Computed values

crystal  method  electronic density of states near the Fermi level (within about 0.2 eV) [states/eV per atom]  Fermi-surface average of vF [10⁵ m/s]  spin polarization near the Fermi level [%]  maximum local spin moment [Bohr magnetons]  directionally averaged bare plasma frequency [eV]  (ρλ)_avg over directions [10⁻¹⁶ Ω m²]  experiment
fcc Ni  r²SCAN+rVV10  1.261  3.469  -77.40  0.737  7.787  4.393  ordered moment 0.62 μB (for Ni, neutron scattering), plasma energy 4.9 eV; Ni (Fm-3m): product of resistivity and mean free path 18.3 10⁻¹⁶ Ω m² (film, 295 K, by Fuchs' model, Fuchs-Sondheimer fit of resistivity against thickness)